{"compound": "monoclinic Hf5ZrN6", "space_group": "No. 12", "method": "r2SCAN", "cell volume per atom [Å^3/atom]": 11.7}
{"compound": "skippenite (Bi2TeSe2)", "method": "HSE06+D3", "cell volume per atom [Å^3/atom]": 28.9, "experimental value": "volume 29.43 Å³/atom (diffraction)"}